Computed values

- Pb2SSe (P4/mmm), at 2 GPa: SevenNet-0 (machine-learned potential) volume 27 Å³/atom
- Si<sub>6</sub>C<sub>5</sub>Ge (Cm): revTPSS density of states within about 0.4 eV of the Fermi level 0.088 states/eV per atom
- HfSi (P6<sub>3</sub>/mmc): WC (remark: doubtful) density of states within about 0.2 eV of the Fermi level 0.291 states/eV per atom, mean Fermi velocity 4.900 10⁵ m/s
- ScGeGaTe<sub>4</sub>, 2D sheet: GGA-PBEsol mean distance to the nearest neighbour 2.776 Å, height between the outermost atoms 10.85 Å, lattice constant a 3.967 Å, mean distance from the Ga site to its 6 nearest neighbours 2.799 Å
- Sc<sub>2</sub>InGaO<sub>6</sub> (P-3m1): GGA-PBE hole mass (harmonic mean over directions) 0.687 m_e
- AgTlSe<sub>2</sub> (R-3m): vdW-DF-cx density of states within about 0.2 eV of the Fermi level 0.645 states/eV per atom, mean Fermi velocity 5.463 10⁵ m/s
- In<sub>2</sub>GaTe<sub>2</sub>Se (Immm), uniaxially strained by +1.5% along [010]: r²SCAN calculated band gap 0.0 eV
- ZrSiO<sub>4</sub> (P4/nbm), [100], [001] shear strain component = +1.5%: r²SCAN calculated band gap 3.8 eV; vs experiment: unstrained ZrSiO4 (amorphous): band gap = 6.0 eV
- HfWN<sub>2</sub> (P-6m2): GGA-PBE density of states within about 0.2 eV of the Fermi level 0.291 states/eV per atom, mean Fermi velocity 2.696 10⁵ m/s
- Zn<sub>2</sub>SiO<sub>4</sub>-II, under biaxial strain of -2% in the (001) plane: GGA-PBEsol energy relative to the unstrained cell 2.869 meV/atom, mean in-plane stress, positive in tension -1.952 GPa
- MnFeAl<sub>2</sub> (P4/mmm), uniaxially strained by -1.5% along [100]: GGA-PBEsol net magnetic moment 0.6 μB/atom; vs experiment: unstrained MnFeAl2 (alloy, Pm-3m): saturation moment per atom = 0.4725 μB (5 K, vibrating sample magnetometry)
- LiBiTe<sub>2</sub> (R3m): GGA-PBE (remark: doubtful: it includes the strain energy of another functional's geometry) formation energy -0.4 eV/atom
- Sr4GeBr4 (P-43m): PET-OMat-S (machine-learned potential) volume 42 Å³/atom
- Au<sub>8</sub>In<sub>3</sub>Bi (P-6m2): r²SCAN (remark: doubtful) density of states within about 0.4 eV of the Fermi level 0.308 states/eV per atom
- ZnN<sub>2</sub>O<sub>6</sub> (Pa-3): RPBE calculated smallest direct gap 3.470 eV
- Hf<sub>3</sub>P<sub>2</sub>S<sub>3</sub> (P-62m), under biaxial strain of -0.5% in the (0001) plane: GGA-PBE strain normal to the (0001) plane 0.255 %